ReWMoNbSe8 (Pmm2)
functional: r2SCAN+D3(BJ)
volume per atom: 20.5 Å^3/atom

Zr5Se6Te4 (P-3m1)
functional: r2SCAN+rVV10
volume per atom: 27.7 Å^3/atom

Y7In2Se3 (C2/m), +1.5% biaxial strain in the (001) plane
functional: GGA-PBEsol
volume per atom: 26.5 Å^3/atom

Sc3Co2Ag3 (P-62m)
functional: GGA-PBEsol
volume per atom: 16.6 Å^3/atom

CaCuO2 (Cmmm), +1.5% biaxial strain in the (010) plane
functional: HSE
volume per atom: 12.1 Å^3/atom

Bi2Sc2Sb2Te9 (Cm), pressure: 4 GPa
functional: r2SCAN+D3(BJ)
volume per atom: 29.8 Å^3/atom

SnAuPd2 (Pmmm)
functional: r²SCAN
volume per atom: 16.9 Å^3/atom

GaNbO4 (gallium niobate) (Pnc2)
functional: mBEEF
volume per atom: 10.7 Å^3/atom
expt.: GaNbO4 (C2): volume 12.59 Å³/atom (diffraction)

SnZnP14 (Pnma), -1.5% uniaxial deformation along [010]
functional: r²SCAN
volume per atom: 21.0 Å^3/atom

Hg5S2Te3 (I-4m2)
functional: PET-OMat-S (machine-learned potential)
volume per atom: 32.7 Å^3/atom

Sn2Hf (Cmcm)
functional: SevenNet-0 (machine-learned potential)
volume per atom: 23.1 Å^3/atom

Zn4RuMn (Immm)
functional: GGA-PBEsol
remark: not the ground state
volume per atom: 13.3 Å^3/atom

MgHgCd2Te4 (Cm)
functional: HSE
volume per atom: 34.9 Å^3/atom

Bi4SSeTe4 (R3m)
functional: GFN1-xTB (tight binding)
volume per atom: 27.9 Å^3/atom

K3FeO4 (potassium ferrate(V)) (I4/mmm)
functional: SCAN+rVV10
volume per atom: 16.9 Å^3/atom
expt.: K3FeO4 (Pnma): volume 17.15 Å³/atom (diffraction)

NaBiW2S8 (C2/m)
functional: r²SCAN
volume per atom: 23.4 Å^3/atom